HSE06@PBE run on trigonal Sn2GeSeTe2 (P3m1), (11-20) surface plane, 4.3 Å thick finished: electron affinity = 3.65 eV
PBE+D3(BJ) run on rhombohedral indium copper oxide (InCu3O2) (R-3m), (0001) surface plane, 9.8 Å thick finished: electron affinity = 4.34 eV
DFT (PBEsol) run on Li4WO4 (I4/m), (101) surface, 5.8 Å film finished: electron affinity = 2.27 eV
PBE+D3(BJ) run on disodium telluride, film, in (110) orientation,, roughly 8 Å in thickness, outermost Na sites occupied by Ag finished: electron affinity = 4.95 eV
DFT (PBEsol) run on rhombohedral gallium aluminum oxide (GaAlO3) (R-3), (10-11) surface plane, 16.1 Å thick finished: electron affinity = 4.36 eV
r2SCAN+rVV10 run on karrooite (magnesium dititanate) (Cmcm), (001) surface plane, 15.2 Å thick finished: electron affinity = 3.82 eV
DFT (PBEsol) run on monoclinic HfPtSSe3 (Cm), atomically thin sheet, layer number N = 1 (remark: doubtful) finished: electron affinity = 4.80 eV
PBEsol+D3(BJ) run on zinc(II) oxide, (10-10) surface plane, 8.4 Å thick finished: electron affinity = 4.55 eV [expt.: electron affinity 4.6 eV ((10-10) face)]